{"formula": "Sc₆Al₂O", "sg": "Fm3̄m", "xc": "DFT-LDA", "density of states within about 0.4 eV of the Fermi level [states/eV per atom]": 0.960}
{"formula": "MgCu9Sn2", "sg": "C2/m", "case": "neutral Cu-on-Sn antisite, 36-atom cell", "xc": "HSE06 hybrid DFT", "density of states within about 0.4 eV of the Fermi level [states/eV per atom]": 0.291}
{"formula": "y-Y₂Si₂O₇", "case": "substitutional bismuth impurity at the silicon site (site 1 of 2), substitution level 1/8", "xc": "GGA-PBEsol", "calculated widest gap near the Fermi level [eV]": 3.537, "calculated gap between filled and empty levels [eV]": 0.494}
{"formula": "Pd₃Ag(0001)", "sg": "P6₃/mmc", "case": "9.1 Å slab", "xc": "r2SCAN+rVV10", "remark": "doubtful: it includes the strain energy of another functional's geometry", "surface energy [J/m2]": 1.61}
{"formula": "Cu₂MoO₅", "sg": "C2/m", "xc": "PBEsol+DMFT", "largest lasting moment of a d shell in the paramagnet [μB]": 0.890, "largest instantaneous moment of a d shell [μB]": 0.962}
{"formula": "Zr₃MoAl₂N₂", "sg": "P3m1", "case": "substitutional vanadium impurity at the zirconium site (site 1 of 3), substitution level 1/12", "xc": "r2SCAN+SOC", "density of states within about 0.4 eV of the Fermi level [states/eV per atom]": 0.445}
{"formula": "Au₃O₄", "sg": "P2₁/c", "xc": "SevenNet-l3i5 (machine-learned potential)", "volume [Å³/atom]": 14.7}
{"formula": "SnSe", "sg": "I4/mmm", "case": "(110) surface, 9.1 Å film", "xc": "mBEEF", "ionization energy [eV]": 4.65, "experiment": "SnSe (orthorhombic (GeS-type, Pnma)): ionisation energy 4.92 eV ((100) face, XPS secondary cut-off)"}